First-principles data

Q: What does GFN1-xTB (tight binding) give for rhombohedral Bi3SbTe6 [#160] (ε_biax = -1.5% in the (0001) plane)?
A: The average volume per atom is 29.8 A^3/atom.

Task: estimate the GGA-PBEsol result for zinc blende HfC (+3% uniaxial strain parallel to [001]).
Answer: average volume per atom 15.8 A^3/atom

Q: What does GGA-PBEsol give for rhombohedral In3Ga2P2As3 [#160] (at p = 1 GPa)?
A: The average volume per atom is 24.5 A^3/atom.

Q: What does r²SCAN give for cubic Tl2SnCl6 [#225] (ε_biax = -1.2% in the (001) plane)?
A: The average volume per atom is 27.6 A^3/atom.
In the lab, unstrained Tl2SnCl6 (Fm-3m) shows a volume of 27.53 Å³/atom (diffraction).

Task: estimate the GGA-PBEsol result for monoclinic Pt2NiCu3 [#8] (ε_biax = -1% in the (001) plane).
Answer: average volume per atom 12.4 A^3/atom

Task: estimate the GGA-PBE result for Nb5FeSn2 [I4/mcm].
Answer: average volume per atom 18.4 A^3/atom

Task: estimate the GGA-PBEsol result for FeB-type TiSi [#62] (at p = 7.5 GPa).
Answer: average volume per atom 13.9 A^3/atom

Q: What does rigid-ion Morse (force field) give for trigonal ZrTiSi2O8 [#150] (P321 ordering, 100% unlike pairs)?
A: The average volume per atom is 20.0 A^3/atom.

Task: estimate the GGA-PBE result for Er2TbCo13C2 [P6/mmm].
Answer: average volume per atom 12.5 A^3/atom

Task: estimate the rev-vdW-DF2 result for SnBiScTe4 [R3m].
Answer: average volume per atom 32.2 A^3/atom

Task: estimate the GGA-PBE result for monoclinic CaZrO3 [#8] (ε_biax = -2.4% in the (010) plane).
Answer: average volume per atom 13.0 A^3/atom
In the lab, unstrained CaZrO3 (Pm-3m) shows a volume of 12.99 Å³/atom (diffraction).

Q: What does PET-OMAD-S (machine-learned potential) give for CdZnSSe [P3m1] (+3.6% uniaxial strain along [0001])?
A: The average volume per atom is 23.8 A^3/atom.

Q: What does r²SCAN give for 10H-SiC [#156] (at p = 15 GPa)?
A: The average volume per atom is 9.7 A^3/atom.
In the lab, SiC (P3m1) at ambient pressure shows a volume of 10.34 Å³/atom (diffraction).

Task: estimate the GFN1-xTB (tight binding) result for hexagonal WMoS2Se2 [#187] (ε_biax = +1.5% in the (0001) plane) (remark: doubtful: it relaxed to a cell whose proportions differ from the given one's by over 8%).
Answer: average volume per atom 18.7 A^3/atom

Task: estimate the GGA-PBE result for tetragonal NaLaZr2O6 [#121] (ε_biax = +2% in the (001) plane).
Answer: average volume per atom 14.1 A^3/atom

Task: estimate the MACE-MPA-0 (machine-learned potential) result for MgZnGe2O6 [R3] (-1.2% uniaxial strain along [11-20]).
Answer: average volume per atom 10.2 A^3/atom